AlTiC2 in P4/mmm, lattice parameters set to HfAlC2 values by PBEsol → lowest Γ-point phonon frequency excluding acoustic modes (imaginary reported as negative) 144.5 1/cm
CuAu-ordered InCuS2, (110) plane strained biaxially by +3%, remaining dimensions unchanged by LDA (remark: without LO-TO splitting) → highest Γ-point phonon frequency 289 1/cm [measured: unstrained InCuS2 (I-42d): highest zone-centre phonon 328 cm⁻¹ (infrared spectroscopy)]